At the LDA level, SrLu2S2H4 in I4/mmm shows a V/N of 14 Å^3/atom.
According to r2SCAN, La3PS2 in Immm has a V/N of 26 Å^3/atom.
According to SCAN, LaHfAs in P4/nmm has a V/N of 24 Å^3/atom.
According to r2SCAN, Mg3Zr in P4/mmm has a V/N of 22 Å^3/atom.
According to HSE06, La6LuScO2 in Fm-3m has a V/N of 27 Å^3/atom.
At the r2SCAN level, TaIn in P213 shows a V/N of 20 Å^3/atom.
According to r2SCAN, ZnTl2Se4 in I-42m has a V/N of 29 Å^3/atom.
According to revTPSS, dimagnesium silicide (Mg2Si) in Fm-3m (under 6 GPa) has a V/N of 19 Å^3/atom. As measured, Mg2Si (Fm-3m) at ambient pressure has a volume of 21.22 Å³/atom (diffraction).
At the AM05 level, NiCoGe2Si2 in R3m shows a V/N of 14 Å^3/atom.
At the rev-vdW-DF2 level, Si2Br in R-3m shows a V/N of 25 Å^3/atom.
At the HSE06 level, ordered BaSi0.5Ge0.5Se3 in C2 shows a V/N of 30 Å^3/atom.
At the LDA level, HfNbMo2N4 in P3m1 shows a V/N of 10 Å^3/atom.
At the HSE06 level, chalcopyrite CdGeP2 in I-42d (-0.5% biaxial strain in the (001) plane) shows a V/N of 22 Å^3/atom. In the lab, unstrained CdGeP2 (I-42d) shows a volume of 22.15 Å³/atom (diffraction).
According to PBEsol, Ir3RhCu in Cm has a V/N of 13 Å^3/atom.
At the optB86b-vdW level, ICl in Cmcm (remark: doubtful: it relaxed to a cell whose proportions differ from the given one's by over 8%) shows a V/N of 33 Å^3/atom. Experimentally, ICl (P21/c) has a volume of 35.72 Å³/atom (diffraction).
According to HSE06+D3(BJ), CuSiSO2 in Pmc21 (remark: doubtful) has a V/N of 14 Å^3/atom.
At the PBEsol level, Ag2PAsO6 in P-1 shows a V/N of 12 Å^3/atom.
At the TM level, ordered Hf0.5Zr0.5In0.5Al0.5 in P4mm shows a V/N of 20 Å^3/atom.
According to rVV10, AgAlCl4 in I-4 (remark: doubtful: it relaxed to a cell whose proportions differ from the given one's by over 8%) has a V/N of 27 Å^3/atom.
At the PBEsol level, SrCaCdAsSb in Cmc21 (+2% strain applied along the [100] axis) shows a V/N of 29 Å^3/atom.
At the r2SCAN+D3(BJ)-ATM level, chalcopyrite MgSnP2 shows a V/N of 25 Å^3/atom.
According to HSE06, ordered In0.25Al0.75P0.25Sb0.75 in R3m has a V/N of 28 Å^3/atom.
At the HSE06 level, strontium carbonate (SrCO3) in R3m (-2.25% (11-20) biaxial strain) shows a V/N of 13 Å^3/atom. Measurements on unstrained SrCO3 (Pnma) find a volume of 12.76 Å³/atom (diffraction).
According to LDA, TiNbWAl in P4mm has a V/N of 16 Å^3/atom.
At the vdW-DF-cx level, CuInSiS4 in I-4 (+0.5% (001) biaxial strain) shows a V/N of 21 Å^3/atom.
According to PBEsol, InGaBP3 in P3m1 has a V/N of 19 Å^3/atom.
According to r2SCAN, α-Ti in P63/mmc (+1.5% biaxial strain in the (10-10) plane) has a V/N of 18 Å^3/atom. As measured, unstrained Ti (P63/mmc) has a volume of 17.66 Å³/atom (diffraction).
According to PBEsol, Rh in Im-3m has a V/N of 14 Å^3/atom. Experimentally, Rh (Fm-3m) has a volume of 13.75 Å³/atom (diffraction).
At the MACE-MPA-0 (machine-learned potential) level, La2S2Te in Immm shows a V/N of 36 Å^3/atom.
At the PBEsol level, Li2AgBiBr6 in R3 (+3% (0001) biaxial strain) shows a V/N of 27 Å^3/atom.
According to MACE-MPA-0 (machine-learned potential), Al3BN2P2 in P-4m2 has a V/N of 13 Å^3/atom.
At the r2SCAN level, In4NAs3 in P3m1 (at 3 GPa) shows a V/N of 24 Å^3/atom.